Computed values

beryllium zinc selenide BeZnSe₂ (R3m), uniaxial strain ε = +2% along [0001] / r2SCAN meta-GGA / average volume per atom 20.2 Å^3/atom
PdGeF₆ (R3̄m) / r2SCAN meta-GGA (remark: doubtful: it relaxed to a cell whose proportions differ from the given one's by over 8%) / average volume per atom 15.2 Å^3/atom
lead mercury tin selenide PbHgSn₂Se₄ (Pmmm) / DFT-LDA / average volume per atom 25.3 Å^3/atom
manganese zinc carbide Mn₃ZnC (Pm3̄m) / MACE-MPA-0 (machine-learned potential) / average volume per atom 11.6 Å^3/atom
potassium yttrium fluoride KY₂F₇ (Cmmm) / r2SCAN meta-GGA / average volume per atom 16.9 Å^3/atom
rubidium indium scandium sulfide Rb₂InScS₄ (P2/m) / r2SCAN meta-GGA / average volume per atom 25.0 Å^3/atom
strontium zinc oxide Sr₂ZnO₃ (Pnma) / rigid-ion Morse (force field) / average volume per atom 14.7 Å^3/atom
ilmenite NiTiO₃, uniaxial strain ε = +1.5% along [11̄00] / rigid-ion Morse (force field) (remark: not the ground state) / average volume per atom 10.5 Å^3/atom [lab value: unstrained NiTiO3 (R-3): volume 10.08 Å³/atom (diffraction)]
indium gallium scandium antimonide InGa₅ScSb₇ (R3m) / DFT (PBEsol) / average volume per atom 30.3 Å^3/atom
Cu2MgSnSe4 (I-42m) / PET-OMAD-S+D3(BJ) (machine-learned potential) / average volume per atom 22.8 Å^3/atom
Cu₂SiS₃ (Cmc2₁) / DFT-LDA / average volume per atom 16.7 Å^3/atom
hexagonal TiB₂, uniaxial strain ε = -1.5% along [112̄0] / r2SCAN+rVV10 / average volume per atom 8.4 Å^3/atom [lab value: unstrained TiB2 (P6/mmm): volume 8.59 Å³/atom (diffraction)]
barium indium oxide BaIn₂O₄ (I4₁/amd) / r2SCAN+D3(BJ)-ATM / average volume per atom 16.0 Å^3/atom [lab value: BaIn2O4 (P21/c): volume 14.68 Å³/atom (diffraction)]
SiSn (P3m1) / DFT (PBEsol) / average volume per atom 26.8 Å^3/atom
Rb2SrIn (P4/mmm) / HISS+SOC / average volume per atom 58.4 Å^3/atom
Mg4PdAg2 (R-3m) / DFT (PBEsol) / average volume per atom 18.8 Å^3/atom
WPt₂Cu intermetallic (P4/mmm), biaxial ε∥ = +1.5%, (100) plane / DFT (PBEsol) / average volume per atom 14.5 Å^3/atom
ordered Hf₀.₅Ti₀.₅O₂ (I4₁md), uniaxial strain ε = +2.4% along [001] / HSE06 hybrid DFT / average volume per atom 11.5 Å^3/atom
RuPt₂ intermetallic (C2/m) / HSE06 hybrid DFT / average volume per atom 14.5 Å^3/atom
Ni₂Co₃ intermetallic (R3̄m) / r2SCAN meta-GGA / average volume per atom 10.6 Å^3/atom
Sr6ZrO8 (Fm-3m), +4.5% uniaxial strain along [111] / r2SCAN meta-GGA / average volume per atom 17.8 Å^3/atom
Ti₃Zn₂Ga intermetallic (P4/mmm), biaxial ε∥ = -1.5%, (001) plane / DFT (PBEsol) / average volume per atom 14.7 Å^3/atom
RbClF₆ (R3̄m) / r2SCAN+D3(BJ)-ATM / average volume per atom 15.4 Å^3/atom
LiTaIrAl intermetallic (F4̄3m) / PET-OMat-S (machine-learned potential) / average volume per atom 14.6 Å^3/atom
2H-Ag / DFT-LDA / average volume per atom 16.2 Å^3/atom [lab value: volume 17.81 Å³/atom (diffraction)]
ordered Mg₀.₅Hg₀.₅S (R3m), under 3 GPa pressure / DFT (PBEsol) / average volume per atom 22.9 Å^3/atom
ordered AlAs₀.₂₅Sb₀.₇₅ (P4̄m2), uniaxial strain ε = +2% along [100] / DFT-LDA / average volume per atom 27.3 Å^3/atom
Au₂GeSSe₂ (Imm2) / DFT (PBEsol) / average volume per atom 23.4 Å^3/atom
Sc₂Se₂Te (Immm) / DFT (PBEsol) / average volume per atom 25.8 Å^3/atom
Mg6Ga2N (Fm-3m) / r2SCAN meta-GGA / average volume per atom 17.5 Å^3/atom
In2PtAg (P4/mmm) / WC (remark: doubtful: it relaxed to a cell whose proportions differ from the given one's by over 8%) / average volume per atom 18.7 Å^3/atom
ordered Sn₀.₅Si₀.₂₅Ge₀.₂₅ (Imm2) / HSE12 / average volume per atom 27.7 Å^3/atom